Calculated properties

Crystal  Space group  System  Functional  Calculated band gap [eV]  observed
WMoSe4  P-6m2  +4.5% biaxial strain in the (0001) plane, other dimensions held  HSE06  0.86  Mo0.5W0.5Se2 (monolayer, P63/mmc): optical gap 1.65 eV (monolayer, 12 K, photoluminescence)
SiGe3  Cm  -  PBE+SOC  0.36  -
Fe-Co-Pd-Ni compound Fe2Co2Pd3Ni  P2/m, monoclinic  +1.6% biaxial strain in the (001) plane  PW91  0.00  -
Pt-Ag-Cu-In compound PtAgCuIn  Pmmm, orthorhombic  -  AM05  0.00  -
GaAl2P2As  Imm2  +4.5% shear strain between [001] and [100]  PBE0@PBE  2.52  -
ScZnTlC2  P-4m2  at 20 GPa  PBE  0.00  -
3C-SiC  F-43m  +3% uniaxial strain along [110], other dimensions held  GW (G0W0 from PBE)  2.00  unstrained SiC (3C, F-43m): band gap 2.2 eV (298 K)
MnFe2PdB2 (manganese iron palladium boride)  Cmm2, orthorhombic  on the lattice of MnFe2CoB2  PBEsol  0.00  -